First-principles data

Crystal & Space group & System & Theory & Remark & Result & measured \\
\hline
trigonal Ge₆S₅Se & P3̄m1, trigonal & - & MACE-MPA-0 (machine-learned potential) & - & E_f -0.2 eV atom⁻¹ & - \\
rhombohedral MgHf₂C & R3m, rhombohedral & - & HSE & - & near-Fermi-level density of states (DOS, window half-width ≈ 0.2 eV) 0.441 states/eV per atom; average Fermi velocity 4.833 10⁵ m/s & - \\
Li & Im-3m & -2.4% uniaxial strain along [001] & WC & - & near-Fermi-level density of states (DOS, window half-width ≈ 0.2 eV) 0.485 states/eV per atom; average Fermi velocity 8.409 10⁵ m/s; ħω_p (directional average) 6.640 eV; ab-plane unscreened plasma frequency 6.626 eV; c-axis Drude plasma frequency 6.668 eV; directionally averaged resistivity–mean free path product 9.668 10⁻¹⁶ Ω m² & unstrained Li (Im-3m): plasma energy = 6.4 eV (by fitting optical data) \\
R-niobium pentoxide & C2/m, monoclinic & - & GLLB-SC & - & calculated direct gap E_g,dir 5.179 eV & Nb2O5 (orthorhombic, Pbam): band gap = 3.5 eV \\
cubic AlTe (aluminum monotelluride) & Fm3̄m, cubic & +0.75% uniaxial strain along [001] & vdW-DF-C09 & - & calculated E_gap 0.0 eV & - \\
ZnFe7N2 & I4/mmm & - & PET-OMat-S (machine-learned potential) & - & atomic volume 11 Å³/atom & - \\
rhombohedral GdGa₃O₆ & R3, rhombohedral & +2.4% uniaxial strain along [0001], other dimensions held & r²SCAN & - & largest single-site spin moment (m_max) 6.902 μ_B; strain energy E_s 4.848 meV/atom; tension-positive uniaxial stress 5.904 GPa & - \\
Pb4SSe2Te & R3m & - & rev-vdW-DF2 & - & atomic volume 39 Å³/atom & - \\
orthorhombic K₂PdS₂ & Cmc2₁, orthorhombic & - & PET-OMAD-S (machine-learned potential) & - & shear modulus (VRH average) 14.44 GPa; VRH Young's modulus 38.01 GPa; ω_max(Γ) of the simulation cell 323.0 1/cm; Poisson's ratio (Hill) 0.316; polycrystalline longitudinal sound velocity 3.976 km s⁻¹; isotropic aggregate V_S 2.061 km s⁻¹ & - \\
orthorhombic ScNiAl₂ & Cmcm, orthorhombic & - & N12 & - & E_f -0.7 eV atom⁻¹ & - \\
NaRbTeSe & P3m1 & - & WC & - & calculated E_gap 0.0 eV & - \\
tetragonal Sr₂Ag & I4/mcm, tetragonal & - & r²SCAN & - & (ρλ)_c 19.92 10⁻¹⁶ Ω m² & - \\
tetragonal Be₄CdTe₅ & I4̄m2, tetragonal & -1.6% uniaxial strain along [001] & HSE & - & atomic volume 24 Å³/atom & - \\
K3AlP2 & Ibam & +2.4% biaxial strain in the (001) plane, other dimensions held & r²SCAN & - & strain energy E_s 5.156 meV/atom; average in-plane normal stress (+ tensile, − compressive) 1.122 GPa & - \\
tetragonal MoGe & P4/nmm, tetragonal & - & GGA-PBEsol & - & lowest optical-branch frequency at the BZ center (negative for an imaginary mode) 165.7 1/cm; phonon-limited in-plane resistivity ρ_ab at 300 K 16.27 uOhm cm; phonon-limited electrical resistivity ρ_c at 300 K 23.33 uOhm cm; electron-phonon coupling parameter 0.202; mean free path l_e of conduction electrons at 300 K 12.37 nm & - \\
monoclinic Ge₂BiInSe₅ & Cm, monoclinic & - & PET-OMat-S (machine-learned potential) & - & E_f -0.3 eV atom⁻¹ & - \\
bixbyite In2O3 & Ia-3 & +1.2% biaxial strain in the (001) plane & HSE & - & calculated direct gap E_g,dir 2.522 eV & unstrained In2O3 (cubic, Ia-3): band gap = 2.8 eV \\
tetragonal Pb₅SSe₃Te & I4mm, tetragonal & - & PET-OMat-S (machine-learned potential) & without LO-TO splitting & highest Γ-point phonon frequency 188 1/cm & - \\
tetragonal CaSnS₂ & P4/mmm, tetragonal & +3% biaxial strain in the (001) plane, other dimensions held & B3LYP & - & strain energy E_s 16.54 meV/atom; average in-plane normal stress (+ tensile, − compressive) 3.452 GPa & - \\
orthorhombic VPd₂ & Immm, orthorhombic & - & GGA-PBEsol & - & atomic volume 14 Å³/atom & volume = 14.18 Å³/atom (diffraction) \\
alpha-Ti & P63/mmc & +0.5% uniaxial strain along [11-20] & DFT-LDA & - & calculated E_gap 0.0 eV & unstrained Ti (P63/mmc): band gap = 0 eV (a metal, no gap) \\
CdZnSn2As4 & I-4 & - & WC & - & atomic volume 26 Å³/atom & - \\
hexagonal Ti₂Ga & P6̄2m, hexagonal & - & HSEsol & - & atomic volume 16 Å³/atom & Ti2Ga (P63/mmc): volume = 16.15 Å³/atom (diffraction) \\
trigonal Ba₂SrTiSn₂O₉ & P3̄m1, trigonal & - & SevenNet-l3i5 (machine-learned potential) & - & bulk elastic modulus 149 GPa & - \\